Benchmark for PrRh3B2 (P6/mmm)

Volume
- calculated, DFT (r2SCAN): 13.54 Å³/atom
- calculated, r²SCAN+rVV10: 13.43 Å³/atom
- calculated, DFT (PBEsol): 12.99 Å³/atom
- calculated, BEEF-vdW: 13.71 Å³/atom
- calculated, SevenNet-l3i5 (machine-learned potential): 13.82 Å³/atom
- lab: 13.37 Å³/atom (diffraction)